Computed values

Au3Ag2Sn in C2/m, -1% biaxial strain in the (001) plane
functional: r²SCAN
a-axis length: 8.909 Å
b-axis length: 4.898 Å
lattice parameter c: 5.790 Å
density: 13.97 g/cc
average nearest-neighbour interatomic distance: 2.851 Å
shortest center-to-vertex distance in the Ag coordination polyhedron: 2.846 Å

Cd3S2Te in P3m1, -3% biaxial strain in the (0001) plane
functional: LDA
a-axis length: 4.100 Å
lattice parameter c: 10.70 Å
density: 5.639 g/cc
average nearest-neighbour interatomic distance: 2.524 Å
shortest center-to-vertex distance in the Te coordination polyhedron: 2.704 Å
maximum distance from Te to its first-shell neighbors: 2.760 Å

ScInGa2O6 in R3, -1% uniaxial strain along [1-100]
functional: GGA-PBEsol
a-axis length: 5.187 Å
lattice parameter c: 13.82 Å
density: 6.068 g/cc
average nearest-neighbour interatomic distance: 1.966 Å
shortest center-to-vertex distance in the In coordination polyhedron: 2.106 Å
maximum distance from In to its first-shell neighbors: 2.254 Å

Sc5AlN6 in C2/m
functional: GGA-PBEsol
a-axis length: 16.18 Å
b-axis length: 3.119 Å
lattice parameter c: 5.415 Å
density: 4.323 g/cc
average nearest-neighbour interatomic distance: 2.183 Å
lattice angle β of the conventional cell: 109.2 °

CrB-type yttrium monosilicide, -1.2% biaxial strain in the (100) plane
functional: GGA-PBE
a-axis length: 4.314 Å
b-axis length: 10.43 Å
lattice parameter c: 3.791 Å
density: 4.555 g/cc
average nearest-neighbour interatomic distance: 2.713 Å
shortest center-to-vertex distance in the Si coordination polyhedron: 2.478 Å
expt.: YSi (Cmcm): a = 4.25, c = 3.83 Å (on the paper's own axes); unstrained YSi (Cmcm): density 4.515 g/cm³ (X-ray)

RuVO4 in Cmmm, -0.5% biaxial strain in the (001) plane
functional: GGA-PBEsol
a-axis length: 6.488 Å
b-axis length: 6.588 Å
lattice parameter c: 2.763 Å
density: 6.076 g/cc
average nearest-neighbour interatomic distance: 1.896 Å
shortest center-to-vertex distance in the V coordination polyhedron: 1.880 Å

B2NP in R3m, +2% biaxial strain in the (0001) plane
functional: GGA-PBE
a-axis length: 2.973 Å
lattice parameter c: 14.40 Å
density: 3.010 g/cc
average nearest-neighbour interatomic distance: 1.708 Å
shortest center-to-vertex distance in the P coordination polyhedron: 1.877 Å
maximum distance from P to its first-shell neighbors: 1.958 Å

Cu3AsP2Cl2 in Fmm2, at 3 GPa
functional: GGA-PBE
a-axis length: 6.449 Å
b-axis length: 7.965 Å
lattice parameter c: 12.16 Å
density: 4.236 g/cc
average nearest-neighbour interatomic distance: 2.274 Å

Li7Mn4CoO12 in C2, -1% biaxial strain in the (001) plane
functional: GGA-PBEsol
remark: not the ground state
a-axis length: 4.971 Å
b-axis length: 8.339 Å
lattice parameter c: 9.621 Å
density: 4.370 g/cc
average nearest-neighbour interatomic distance: 1.935 Å
shortest center-to-vertex distance in the Li coordination polyhedron: 1.986 Å

Lu2YSc3O9 in P3m1
functional: r²SCAN
a-axis length: 3.503 Å
lattice parameter c: 17.03 Å
density: 6.584 g/cc
average nearest-neighbour interatomic distance: 2.177 Å
shortest center-to-vertex distance in the Y coordination polyhedron: 2.151 Å
maximum distance from Y to its first-shell neighbors: 2.151 Å

NbMo3 in Cmmm, +1% uniaxial strain along [010]
functional: r²SCAN
a-axis length: 3.179 Å
b-axis length: 4.559 Å
lattice parameter c: 8.966 Å
density: 9.732 g/cc
average nearest-neighbour interatomic distance: 2.720 Å
shortest center-to-vertex distance in the Nb coordination polyhedron: 2.779 Å

NiZnInBi in P3m1, +1% biaxial strain in the (0001) plane
functional: GGA-PBEsol
a-axis length: 4.319 Å
lattice parameter c: 4.981 Å
density: 9.242 g/cc
average nearest-neighbour interatomic distance: 2.565 Å
shortest center-to-vertex distance in the Bi coordination polyhedron: 2.714 Å
maximum distance from Bi to its first-shell neighbors: 3.257 Å

Y3Cr6Co7C2 in P6/mmm
functional: GGA-PBE
a-axis length: 5.024 Å
lattice parameter c: 10.78 Å

Sn4PtSe10 in P-3m1
functional: r2SCAN+rVV10
a-axis length: 3.807 Å
lattice parameter c: 30.26 Å
density: 6.380 g/cc
average nearest-neighbour interatomic distance: 2.675 Å
shortest center-to-vertex distance in the Pt coordination polyhedron: 2.534 Å
maximum distance from Pt to its first-shell neighbors: 2.534 Å

Li2GaAlO4 in Pc, +2% biaxial strain in the (001) plane
functional: GGA-PBEsol
a-axis length: 5.054 Å
b-axis length: 6.457 Å
lattice parameter c: 5.261 Å
density: 3.377 g/cc
average nearest-neighbour interatomic distance: 1.853 Å
shortest center-to-vertex distance in the O coordination polyhedron: 1.775 Å

Co3Al5 in Pm
functional: GGA-PBEsol
a-axis length: 4.273 Å
b-axis length: 2.764 Å
lattice parameter c: 8.771 Å
density: 5.149 g/cc
average nearest-neighbour interatomic distance: 2.421 Å
lattice angle β of the conventional cell: 103.9 °

KFeZn3F9 in P-6c2
functional: PBE+U
a-axis length: 7.187 Å
lattice parameter c: 11.43 Å

Zr5C2N3 in R-3m
functional: GGA-PBE
a-axis length: 3.285 Å
lattice parameter c: 40.16 Å
density: 6.931 g/cc
average nearest-neighbour interatomic distance: 2.308 Å

GaGe2SbTe5 in P3m1
functional: rVV10
a-axis length: 4.276 Å
lattice parameter c: 17.02 Å
density: 6.005 g/cc
average nearest-neighbour interatomic distance: 2.967 Å
shortest center-to-vertex distance in the Ge coordination polyhedron: 2.964 Å
maximum distance from Ge to its first-shell neighbors: 3.088 Å

Na2LiS3 in Amm2, at 3 GPa
functional: GGA-PBE
a-axis length: 5.101 Å
b-axis length: 12.59 Å
lattice parameter c: 7.226 Å
density: 2.133 g/cc
average nearest-neighbour interatomic distance: 2.436 Å
shortest center-to-vertex distance in the S coordination polyhedron: 2.097 Å

HfWO4 in P4/mmm, +1% biaxial strain in the (110) plane
functional: GGA-PBEsol
a-axis length: 3.539 Å
lattice parameter c: 4.905 Å
density: 11.52 g/cc
average nearest-neighbour interatomic distance: 2.135 Å
shortest center-to-vertex distance in the W coordination polyhedron: 2.126 Å
maximum distance from W to its first-shell neighbors: 2.126 Å

WTiO4 in Cmmm, -0.5% biaxial strain in the (100) plane
functional: GGA-PBEsol
a-axis length: 6.634 Å
b-axis length: 6.817 Å
lattice parameter c: 2.821 Å
density: 7.699 g/cc
average nearest-neighbour interatomic distance: 1.963 Å
shortest center-to-vertex distance in the O coordination polyhedron: 1.952 Å

ZrO2 in P42/nmc, -2.4% biaxial strain in the (110) plane
functional: GGA-PBE
a-axis length: 3.598 Å
lattice parameter c: 5.154 Å
density: 6.139 g/cc
average nearest-neighbour interatomic distance: 2.079 Å
shortest center-to-vertex distance in the O coordination polyhedron: 2.079 Å
maximum distance from O to its first-shell neighbors: 2.079 Å
expt.: unstrained ZrO2 (tetragonal, P42/nmc): a = 5.11 Å (face-centred fluorite-type cell), density 6.1 g/cm³ (theoretical density)

ordered W0.25Mo0.75S0.25Se1.75, ultrathin sheet
functional: r²SCAN
a-axis length: 3.302 Å
b-axis length: 11.43 Å
average nearest-neighbour interatomic distance: 2.499 Å
thickness d from the bottommost to the topmost atom: 3.402 Å
shortest center-to-vertex distance in the Se coordination polyhedron: 2.527 Å
maximum distance from Se to its first-shell neighbors: 2.545 Å

ordered Zr0.5Hf0.5O2 in I-4m2, +3% biaxial strain in the (001) plane
functional: GGA-PBEsol
a-axis length: 4.106 Å
lattice parameter c: 10.20 Å
density: 6.445 g/cc
average nearest-neighbour interatomic distance: 2.094 Å
shortest center-to-vertex distance in the Hf coordination polyhedron: 2.088 Å
maximum distance from Hf to its first-shell neighbors: 2.097 Å

Cr2O3 in R-3c, at 10 GPa
functional: GGA-PBE
a-axis length: 4.859 Å
lattice parameter c: 13.68 Å
density: 5.413 g/cc
average nearest-neighbour interatomic distance: 1.936 Å
expt.: Cr2O3 (R-3c) at ambient pressure: density 5.2 g/cm³ (theoretical full density); Cr2O3 (eskolaite, α-Al2O3 type, R-3c) at ambient pressure: a = 4.954, c = 13.584 Å (299 K, X-ray diffraction)

K3NdV2O8 in P21/m
functional: PBE+U
a-axis length: 7.684 Å
b-axis length: 6.070 Å
lattice parameter c: 10.05 Å
lattice angle β of the conventional cell: 90.90 °
expt.: a = 7.552, b = 5.917, c = 9.913 Å (single crystal, 301 K, single-crystal X-ray diffraction, on the paper's own axes)

Al2O3 (alumina) in R-3, -3% biaxial strain in the (0001) plane
functional: GGA-PBE
a-axis length: 4.704 Å
lattice parameter c: 13.74 Å
density: 3.858 g/cc
average nearest-neighbour interatomic distance: 1.832 Å
shortest center-to-vertex distance in the O coordination polyhedron: 1.813 Å
maximum distance from O to its first-shell neighbors: 1.996 Å
expt.: unstrained Al2O3 (corundum, R-3c): density 3.9 g/cm³ (sapphire)

ordered Mn3Si0.5Sn0.5C in P4/mmm
functional: GGA-PBEsol
a-axis length: 5.362 Å
lattice parameter c: 3.770 Å
density: 7.665 g/cc
average nearest-neighbour interatomic distance: 2.042 Å
shortest center-to-vertex distance in the Si coordination polyhedron: 2.611 Å
maximum distance from Si to its first-shell neighbors: 2.681 Å

Sr2RuNbO6 in P4/mmm
functional: GGA-PBE
a-axis length: 4.033 Å
lattice parameter c: 7.974 Å
density: 5.957 g/cc
average nearest-neighbour interatomic distance: 2.137 Å

ordered Ge0.25Si0.75O2 in C2, -0.8% uniaxial strain along [100]
functional: GGA-PBEsol
a-axis length: 7.022 Å
b-axis length: 7.078 Å
lattice parameter c: 6.970 Å
density: 2.731 g/cc
average nearest-neighbour interatomic distance: 1.644 Å
shortest center-to-vertex distance in the O coordination polyhedron: 1.630 Å

InB6N7 in Fmm2
functional: PBE+D3(BJ)
a-axis length: 6.493 Å
b-axis length: 18.81 Å
lattice parameter c: 4.534 Å
density: 3.332 g/cc
average nearest-neighbour interatomic distance: 1.482 Å